Calculated properties

1. VMgGe in #129, at a pressure of 4 GPa: r2SCAN meta-GGA volume 16 Å³/atom
2. SnTiS4 in #156, under biaxial strain of -2% in the (0001) plane: PET-OMat-S+D3(BJ) (machine-learned potential) volume 20 Å³/atom
3. YAu2Ga2 in I4/mmm: r2SCAN+SOC volume 20 Å³/atom
4. GaW in #63: r2SCAN meta-GGA volume 15 Å³/atom
5. Be2RbBO3F2 in #155: LDA+SOC volume 12 Å³/atom; vs lab value: volume 12.53 Å³/atom (293 K, diffraction)
6. InBSb2 in #115, -1% [100] uniaxial strain: PET-OMat-S (machine-learned potential) volume 26 Å³/atom
7. cotunnite HfO2, under biaxial strain of +1.2% in the (001) plane: MS-B86bl volume 10 Å³/atom; vs lab value: unstrained HfO2 (P21/c): volume 11.53 Å³/atom (diffraction)
8. InGaAsBi in #24: r2SCAN meta-GGA volume 30 Å³/atom
9. Ni2CoAl3 in #123: DFT (PBEsol) volume 12 Å³/atom
10. Sc2SeS in #166: r2SCAN meta-GGA volume 19 Å³/atom
11. rocksalt MgSe, -1.2% [001] uniaxial strain: DFT (PBEsol) volume 20 Å³/atom
12. ZnMg2O3 in #139, -1.2% [110] uniaxial strain: AM05 volume 10 Å³/atom
13. Zn2CdO3 in #44: PET-MAD-S 1.6+D3(BJ) (machine-learned potential) volume 13 Å³/atom
14. BeGeSb2 in I-42d: HSE06 hybrid DFT volume 25 Å³/atom
15. GaNiW4C2 in #187: MS1 volume 13 Å³/atom
16. AlBN2 in R3m, at 6 GPa: DFT (PBEsol) volume 8 Å³/atom
17. Hg2Cd3Se5 in #119: MS1 volume 29 Å³/atom
18. SnTiNb2S8 in #2: rVV10 volume 21 Å³/atom
19. ZnCu2GeTeS3 in #8: SevenNet-0 (machine-learned potential) volume 21 Å³/atom
20. SnMg7 in #187: DFT (PBEsol) volume 23 Å³/atom
21. Ge2N2O in #36, +2% [010] uniaxial strain: DFT (PBEsol) volume 14 Å³/atom; vs lab value: unstrained Ge2N2O (Cmc21): volume 13.68 Å³/atom (diffraction)
22. zincblende BeS in #216: r2SCAN meta-GGA volume 14 Å³/atom
23. SnNi2Sb in #187, under biaxial strain of -1.2% in the (0001) plane: r2SCAN meta-GGA volume 17 Å³/atom
24. FeKCsGeTe4 in #23: r2SCAN+rVV10 volume 34 Å³/atom
25. ZnPb2HgS4 in P-42m: DFT-LDA volume 27 Å³/atom
26. Ga3LaMg4 in #123: mBEEF volume 22 Å³/atom
27. AuMg2Ba in #160: DFT (PBEsol) volume 29 Å³/atom
28. CaZr2Ir2 in I4/mmm, -3% biaxial strain in the (001) plane: r2SCAN meta-GGA volume 22 Å³/atom
29. Cu3RbSSe in #156: HSE06 hybrid DFT volume 28 Å³/atom
30. GeSi5 in #44, at a pressure of 2 GPa: r2SCAN meta-GGA volume 20 Å³/atom
31. Ni3SrSi2 in #191: SevenNet-0 (machine-learned potential) volume 15 Å³/atom
32. NiSbAs in #31: DFT (PBEsol) volume 18 Å³/atom